LaMnRhO4 [P3, trigonal]; r2SCAN+U; volume per atom: 12.2 Å^3/atom
ordered GeSe0.5S0.5 [Pnma, orthorhombic]; rev-vdW-DF2; volume per atom: 21.8 Å^3/atom
rhombohedral BiAlO3 [R3c, rhombohedral]; r²SCAN; volume per atom: 11.1 Å^3/atom
LaCmAu2 [P21/m]; r²SCAN; volume per atom: 26.4 Å^3/atom
InSb2Se3 [P-3m1, trigonal]; r2SCAN+rVV10; volume per atom: 27.6 Å^3/atom
ordered NiSb0.5P0.5 [P-3m1, trigonal]; r2SCAN+rVV10; volume per atom: 15.5 Å^3/atom
NbFe2Au7 [P4/nmm, tetragonal]; r²SCAN; volume per atom: 16.4 Å^3/atom
AlCrO4F [Cmc2_1, orthorhombic]; r2SCAN+rVV10; volume per atom: 13.2 Å^3/atom
Cu2ZnNiO5 [R-3m, rhombohedral]; r2SCAN+U; volume per atom: 9.8 Å^3/atom
Sc3BSe6 [P-3, trigonal]; r2SCAN+rVV10; volume per atom: 23.3 Å^3/atom
LaGa3O6 [Pna21]; r2SCAN+rVV10; volume per atom: 13.4 Å^3/atom
Mo3As5 [Cm, monoclinic]; r2SCAN+rVV10; volume per atom: 17.3 Å^3/atom
W4O11I2 [C2/c, monoclinic]; r2SCANh; volume per atom: 17.4 Å^3/atom
BiCo2GaO5 [Aem2]; r2SCAN+U+rVV10; volume per atom: 11.5 Å^3/atom
Ba4Ru3O12 [R-3m, rhombohedral]; r²SCAN; volume per atom: 13.7 Å^3/atom
Sr3PtN2S2 [P4/mmm, tetragonal]; r²SCAN; volume per atom: 21.9 Å^3/atom
ScTi3Se6S2 [P-3m1, trigonal]; r2SCAN+rVV10; volume per atom: 21.8 Å^3/atom
FeNi2Cu [P4/mmm]; r²SCAN; volume per atom: 11.1 Å^3/atom
Cu3GaSe3 [Cm, monoclinic]; r²SCAN; volume per atom: 19.9 Å^3/atom
MnHfN [P21/m]; r²SCAN; volume per atom: 12.6 Å^3/atom
MoNi3As3 [Pbcm, orthorhombic]; r2SCAN+rVV10; volume per atom: 14.3 Å^3/atom
BiSbOSeS [P4/nmm]; r2SCAN+rVV10; volume per atom: 22.1 Å^3/atom
B4O5S [C2]; r2SCAN+rVV10; volume per atom: 11.9 Å^3/atom
HfTi3O5 [Cm]; r2SCAN+U; volume per atom: 12.0 Å^3/atom
Bi4IrO9 [R-3c]; r²SCAN; volume per atom: 13.9 Å^3/atom
Mg6SiO8 [Fm-3m, cubic]; r²SCAN; volume per atom: 9.6 Å^3/atom
LaYO3 [Cm, monoclinic]; r²SCAN; volume per atom: 15.4 Å^3/atom
Cu2GaRh3O7 [P2_1/m, monoclinic], no spin; r2SCAN+U; volume per atom: 11.7 Å^3/atom
MnO [R-3m, rhombohedral]; HSE06; volume per atom: 10.9 Å^3/atom; vs experiment: MnO (Fm-3m): volume 10.99 Å³/atom (diffraction)
Bi2CoSnO6 [C2/c, monoclinic]; r2SCAN+U+rVV10; volume per atom: 13.1 Å^3/atom
AgRuS3 [Pca21]; r2SCAN+rVV10; volume per atom: 16.6 Å^3/atom
Zn3O2(CO3) [P1]; r2SCAN+rVV10; volume per atom: 10.4 Å^3/atom